DFT results

Within PBEsol, orthorhombic CaHgF4 (010) (space group Cmmm) (t_film = 11.1 Å) is found to have an electron affinity χ of 5.12 eV.
ScIn2Y3Al6N12 (space group P31m) was studied in SCAN (remark: doubtful: it includes the strain energy of another functional's geometry), where its mixing energy relative to InYAl2N4 and ScYAl2N4 in the P3m1 structure equals 1.636 meV atom⁻¹.
A Si dopant on a N site (site 1 of 2) in trigonal Ga3N2As (space group P3m1) (substitution level 1/8) was studied in WC, where its D(E) averaged from about 0.4 eV below to about 0.4 eV above EF equals 0.099 states/eV per atom.
Within RPBE, hexagonal NbCo3 (0001) (space group P63/mmc) (t_film = 6.2 Å) is found to have an electron work function of 4.78 eV.
Within PBEsol, orthorhombic Y2InN3 (space group Pmmm) is found to have a harmonic average of the effective mass of holes over crystal directions of 0.306 m_0, a G_Hill of 108.9 GPa, a Hill Young's modulus EH of 268.8 GPa, an ω_max(Γ) of the simulation cell of 567.8 1/cm, a νH of 0.234 and a speed of sound (longitudinal, polycrystalline) of 6.834 km s⁻¹.
Within r2SCAN, monoclinic ordered Sn0.75Ge1.25SiC (space group Cm) is found to have a D(E) averaged from about 0.4 eV below to about 0.4 eV above EF of 0.269 states/eV per atom and a mixing energy relative to Ge2SiC and Sn2SiC in the Pmn21 structure of -16.50 meV atom⁻¹.
A (11-20) slab of AlN (thickness t ≈ 8 Å) was studied in revTPSS, where its electron affinity χ equals 2.85 eV.
Within PBEsol, an Al dopant on a Ge site in trigonal GeSi3C3Sn (space group P3m1) (substitution level 1/4) is found to have a substitution energy of -0.17 eV.
monoclinic ordered RuGe0.5Si0.5 (100) (space group P21) (t_film = 14.4 Å) was studied in PBE, where its γ_surf equals 1.77 J m-2.
Within r2SCAN+D3(BJ), tetragonal ordered In0.5Al0.5P (space group P-4m2) is found to have a theoretical band-gap energy of 1.76 eV. Experimentally, In0.5Al0.5P (zincblende random alloy, F-43m) has a smallest direct gap of 2.6 eV (film, low-temperature optical absorption).
hexagonal Ni2SbTe2 (space group P63/mmc) was studied in rev-vdW-DF2, where its formation enthalpy equals -0.28 eV atom⁻¹.
A (0001) slab of Co (thickness t ≈ 12 Å) was studied in PBE, where its electron work function equals 4.92 eV.
A Pb dopant on an Al site (site 1 of 4) in orthorhombic ordered Ga0.125Al0.875N (space group Cmmm) (substitution level 1/14) was studied in PET-OMat-S (machine-learned potential), where its substitution energy equals 8.31 eV.
A 2D form of ordered Cd0.5Hg0.5Br2 was studied in PBE, where its ionization energy equals 7.08 eV.
Within PBE, Pb substituting for In in In2Ga2As3Sb (space group Amm2) (12.5% Pb) is found to have a unit cell dimension a of 4.333 Å, a lattice parameter b of 8.600 Å, a c of 12.29 Å, an avg. dopant–NN distance (4 neighbors) of 2.831 Å and a relative change in mean atomic volume of 1.337 %.
A Ge dopant on an As site in tetragonal AlAs (space group I-4m2) (biaxial ε∥ = -1% on (001), doping level 1/27) was studied in PBEsol+D3(BJ) (remark: doubtful: it includes the strain energy of another functional's geometry), where its substitution energy equals 1.93 eV.
A neutral Y interstitial in β-Y2Si2O7 (space group C2/m) (33-atom cell) was studied in r2SCAN+D3(BJ), where its total magnetic moment per cell equals 1 μ_B and its maximum site-projected spin moment equals 0.064 μ_B.
Within MACE-MPA-0+D3(BJ) (machine-learned potential), a Cd dopant on an In site in zinc blende InSb (space group F-43m) (substitution level 1/16) is found to have a substitution energy of 0.17 eV.
tetragonal MgAg3 (100) (space group I4/mmm) (t_film = 10.2 Å) was studied in r2SCAN (remark: doubtful: it includes the strain energy of another functional's geometry), where its γ_surf equals 1.05 J m-2.
A neutral vacant S site (4-fold site) in hexagonal InAlS3 (space group P63/mmc) (30-atom supercell, elemental reference states) was studied in MACE-MPA-0 (machine-learned potential), where its E_form equals 1.72 eV.
Within PBE+D3(BJ), monoclinic ordered In0.25Ga0.75Se (space group Cm) is found to have a formation enthalpy of -0.52 eV atom⁻¹.
The neutral F interstitial in trigonal LiIO3 (space group P3) (30-atom supercell, elemental reference states) was studied in PBEsol, where its E_form equals 0.47 eV.
Within PBE+D3(BJ), monoclinic In6Ga6P9SbAs2 (space group Pm) (remark: doubtful) is found to have a harmonic average of the effective mass of holes over crystal directions of 0.118 m_0.
Within PET-OMat-S (machine-learned potential), FeB-type YPt (space group Pnma) is found to have a formation enthalpy of -1.26 eV atom⁻¹. In the lab, YPt (Pnma) shows a formation enthalpy of -208 kJ/mol (powder, direct synthesis calorimetry at 1473 K).